Computed values

When AgAlO2 (I-42d) is calculated with HSE06, the calculated energy band gap is 2.33 eV. Experiment gives AgAlO2 (β, cristobalite type) a band gap of 2.95 eV.

When Fe2B (I4/mcm) is calculated with rSCAN, the DOS within ~0.2 eV of EF is 0.440 states/eV per atom, the spin polarization P close to the Fermi level is -56.56 % and the maximum spin magnetic moment on a single atom is 2.490 Bohr magnetons. Experiment gives it an ordered moment of 1.9 μB (tetragonal CuAl2-type, for Fe).

When SrHSeBr (No. 186) is calculated with N12 (remark: without LO-TO splitting), the highest optical phonon frequency at Γ is 2387 cm-1.

When zinc blende ZnTe is calculated with HSE06, the calculated energy band gap is 2.28 eV. Measurements on it find a band gap of 2.26 eV (cubic, 300 K).

We ran PBEsol on ScRuC2 (P4/nmm) and found that its ΔEf is -0.12 eV atom⁻¹.

When MnAu₄Cd₃ (No. 139) is calculated with MACE-MPA-0 (machine-learned potential), the compression modulus is 89 GPa.

We ran r²SCAN on Bi₂S₃ (No. 159) ((0001) in-plane biaxial strain of +1.6%) and found that its average volume per atom is 27.5 Å3/atom. Measurements on unstrained Bi2S3 (Pnma) find a volume of 25.36 Å³/atom (diffraction).

We ran r²SCAN on Zr₃Ir₂RhIn₃ (No. 189) and found that its ΔEf is -0.76 eV atom⁻¹.

We ran r²SCAN on BaBi₂ (No. 227) and found that its average volume per atom is 36.7 Å3/atom.

We ran MACE-MPA-0 (machine-learned potential) on Co2Ag2Cu (R3m) and found that its GH is 46.46 GPa, its Hill-averaged Young's modulus is 124.2 GPa, its stiffness matrix element C11 is 232.2 GPa, its stiffness matrix element C12 is 121.3 GPa, its stiffness matrix element C13 is 65.36 GPa and its stiffness matrix element C33 is 193.3 GPa.

We ran MACE-MPA-0 (machine-learned potential) on Hf2ZnAl (Pmmm) and found that its ΔEf is -0.26 eV atom⁻¹.

We ran BEEF-vdW on La2RhPdB2N2 (C2) (remark: doubtful: it includes the strain energy of another functional's geometry) and found that its ΔEf is -1.06 eV atom⁻¹.